According to PW91, vacancy-ordered double perovskite cesium hexachlorotitanate (at 6 gigapascals) has a lowest optical phonon at the zone centre (negative if imaginary) of -115.2 cm⁻¹.

According to rSCAN, TaNbN₂ (tantalum niobium nitride) (Amm2) (remark: doubtful: it includes the strain energy of another functional's geometry) has a formation energy of -1.32 eV/atom.

According to HSEsol, GeSi₂C₃ (P6₃mc) (under biaxial strain of -2.4% in the (11-20) plane, other dimensions fixed) has a computed band gap of 2.52 eV.

According to HSE06 hybrid DFT, PbCdTe2 (P3m1) has a computed band gap of 1.38 eV.

According to DFT (PBE), Cu₃AgOS (R3m) has a bulk modulus of 51 GPa.

According to DFT (PBE), CdSn₂O₅ (cadmium tin oxide) (Cmcm) (lattice parameters set to ZnSn₂O₅ values) has a mean electron effective mass of 0.21 m_e.

According to r2SCAN meta-GGA, Mo₃Fe₃AlGe (molybdenum iron aluminum germanide) (Pm) has a computed band gap of 0.00 eV.

At the DFT (PBEsol) level, cubic lanthanum aluminate (Pm-3m) (biaxially strained by +1% in the (001) plane) (remark: doubtful) shows a hole mass (harmonic mean over directions) of 0.898 m_e.

According to MACE-MPA-0 (machine-learned potential), aluminum tantalate (Pbcn) has a formation energy of -3.10 eV/atom.

According to DFT (PBEsol), MgCdGa4O8 (F-43m) (+2% uniaxial strain along [110]) has a density of 5.819 g/cm³, a mean distance to the nearest neighbour of 2.003 Å, a shortest distance from Cd to its first shell of neighbours of 2.109 Å, a longest distance from Cd to its first shell of neighbours of 2.110 Å and a mean transverse strain of -0.658 %.

According to DFT (PBEsol), glaserite-type NaK₃Se₂O₈ (+1.5% strain applied along the [1-100] axis) has a volume of 16.0 Å³/atom. Measurements on unstrained NaK3Se2O8 (P-3m1) find a volume of 16.29 Å³/atom (diffraction).

According to DFT-LDA, Co3NiFe4 (Im-3m) has a net magnetic moment of 2.06 μB/atom.